At the SevenNet-l3i5 (machine-learned potential) level, cubic perovskite MgAgF₃ (using the NaMgF₃ cell parameters) shows a longitudinal sound velocity vl (polycrystalline) of 5.203 km s⁻¹, a polycrystalline transverse sound velocity of 2.753 km s⁻¹ and a Debye characteristic temperature from elastic data of 396.3 K.
According to MACE-MPA-0 (machine-learned potential), rock-salt MgS (Fm-3m) has a longitudinal sound velocity vl (polycrystalline) of 7.292 km s⁻¹, a polycrystalline transverse sound velocity of 4.321 km s⁻¹ and a Debye characteristic temperature from elastic data of 546.4 K.
According to RPBE, ruthenium germanide (RuGe) (Pm3̄m, No. 221) (using the RuSi cell parameters) has a longitudinal sound velocity vl (polycrystalline) of 6.601 km s⁻¹, a polycrystalline transverse sound velocity of 3.220 km s⁻¹ and a Debye characteristic temperature from elastic data of 460.2 K.
At the MACE-MPA-0 (machine-learned potential) level, cobalt lanthanum boride (Co₃LaB) (Pm3̄m, No. 221) shows a longitudinal sound velocity vl (polycrystalline) of 4.963 km s⁻¹, a polycrystalline transverse sound velocity of 2.269 km s⁻¹ and a Debye characteristic temperature from elastic data of 321.2 K.
At the MACE-MPA-0 (machine-learned potential) level, the Li-Pt compound LiPt (Pm3̄m, No. 221) shows a longitudinal sound velocity vl (polycrystalline) of 3.609 km s⁻¹, a polycrystalline transverse sound velocity of 1.929 km s⁻¹ and a Debye characteristic temperature from elastic data of 273.9 K.
According to MACE-MPA-0 (machine-learned potential), barium cobalt tungsten oxide (Ba₂CoWO₆) (Fm3̄m, No. 225) has a longitudinal sound velocity vl (polycrystalline) of 4.719 km s⁻¹, a polycrystalline transverse sound velocity of 2.146 km s⁻¹ and a Debye characteristic temperature from elastic data of 298.1 K.
At the SevenNet-l3i5 (machine-learned potential) level, cubic perovskite PbMoO3 (Pm-3m) shows a longitudinal sound velocity vl (polycrystalline) of 4.830 km s⁻¹, a polycrystalline transverse sound velocity of 1.878 km s⁻¹ and a Debye characteristic temperature from elastic data of 264.2 K.
At the SevenNet-0 (machine-learned potential) level, potassium tin telluride (K₄SnTe₄) (P4̄3m, No. 215) shows a longitudinal sound velocity vl (polycrystalline) of 1.989 km s⁻¹, a polycrystalline transverse sound velocity of 0.985 km s⁻¹ and a Debye characteristic temperature from elastic data of 93.32 K.
According to revTPSS, lutetium bismuth phosphide (Lu₄Bi₃P) (Pm3̄m, No. 221) (remark: doubtful) has a longitudinal sound velocity vl (polycrystalline) of 3.466 km s⁻¹, a polycrystalline transverse sound velocity of 2.038 km s⁻¹ and a Debye characteristic temperature from elastic data of 223.8 K.
At the PET-OMAD-S (machine-learned potential) level, zinc-blende CdTe (F-43m) shows a longitudinal sound velocity vl (polycrystalline) of 3.178 km s⁻¹, a polycrystalline transverse sound velocity of 1.522 km s⁻¹ and a Debye characteristic temperature from elastic data of 156.9 K. In the lab, CdTe (F-43m) shows a longitudinal speed of sound of 3.08 km/s, a transverse speed of sound of 1.7 km/s (zincblende, 300 K) and a Debye temperature of 160.8 K (from elastic constants, limit T to 0 K).
At the DFT-PBE level, L12 Sn₃La shows a longitudinal sound velocity vl (polycrystalline) of 3.529 km s⁻¹, a polycrystalline transverse sound velocity of 1.930 km s⁻¹ and a Debye characteristic temperature from elastic data of 211.3 K. In the lab, it shows a Debye temperature of 205 K (calorimetric, experimental value quoted from Bucher et al.).
At the PET-OMat-S (machine-learned potential) level, the Nb-W compound NbW (Pm3̄m, No. 221) shows a longitudinal sound velocity vl (polycrystalline) of 4.738 km s⁻¹, a polycrystalline transverse sound velocity of 2.044 km s⁻¹ and a Debye characteristic temperature from elastic data of 266.7 K.